| crystal | space group | case | observed | method | calculated band gap [eV] |
|---|---|---|---|---|---|
| Mg₃HfPd₄ | P4/mmm, tetragonal | - | - | PBEsol | 0.00 |
| Zr₂As | I4/mmm, tetragonal | at 8 GPa | - | HSE06 | 0.00 |
| ZrSnTi₂Te₈ | C2/m, monoclinic | - | - | HSE06+D3(BJ) | 0.00 |
| Ga₃BP₄ | R3m, rhombohedral | - | - | evGW@r²SCAN | 1.79 |
| tetradymite (Bi2Te2S) | R-3m | - | band gap = 0.22 eV (polycrystal, from the Seebeck coefficient against temperature) | rVV10 | 0.15 |
| Pt3Au2 | R-3m | - | - | HSE06 | 0.00 |
| Mg₂Y₂AgAu₃ | I4mm, tetragonal | - | - | vdW-DF | 0.00 |
| Li2MgHgBi2 | P-4m2 | - | - | LC-ωPBE | 3.07 |